DFT results

| Formula | Space group | Theory | Remark | Result | expt. |
|---|---|---|---|---|---|
| VO | Pmmn | r2SCAN+rVV10 | - | largest atom-resolved magnetic moment 2.03 μB; spontaneous magnetization 0.00 T; E(lowest non-FM order) − E(FM) -477 meV per magnetic atom | - |
| Na3Sm2Tl4 | I4/mmm | DFT-r2SCAN | 4f moments left out; the magnetic order is undecided | largest atom-resolved magnetic moment 0.16 μB; spontaneous magnetization 0.03 T; absolute spin polarisation at the Fermi level 12 %; E(lowest non-FM order) − E(FM) 7 meV per magnetic atom | - |
| YbPd | P213 | r2SCAN+rVV10 | the magnetic order is undecided | largest atom-resolved magnetic moment 0.28 μB; spontaneous magnetization 0.00 T; absolute spin polarisation at the Fermi level 0.0 %; E(lowest non-FM order) − E(FM) -3 meV per magnetic atom | - |
| Li3Cu2SbO6 | C2/c | DFT-r2SCAN | - | largest atom-resolved magnetic moment 0.66 μB; spontaneous magnetization 0.00 T; E(lowest non-FM order) − E(FM) -2 meV per magnetic atom | - |
| Li2VWO6 | P1 | DFT-r2SCAN | - | largest atom-resolved magnetic moment 0.68 μB; spontaneous magnetization 0.00 T; E(lowest non-FM order) − E(FM) -10 meV per magnetic atom | - |
| Na2Ti2As2O | I4/mmm | r2SCAN+rVV10 | - | largest atom-resolved magnetic moment 0.47 μB; spontaneous magnetization 0.00 T; E(lowest non-FM order) − E(FM) -21 meV per magnetic atom | - |
| YbRu2Ge2 | I4/mmm | DFT-r2SCAN | - | largest atom-resolved magnetic moment 0.31 μB; spontaneous magnetization 0.00 T; absolute spin polarisation at the Fermi level 0.0 %; E(lowest non-FM order) − E(FM) -4 meV per magnetic atom | ordered moment 2.9 μB (for Yb, 1.9 K, neutron powder diffraction) |
| LaCl | R-3m | r2SCAN+rVV10 | the magnetic order is undecided | largest atom-resolved magnetic moment 0.27 μB; spontaneous magnetization 0.16 T; absolute spin polarisation at the Fermi level 63 % | - |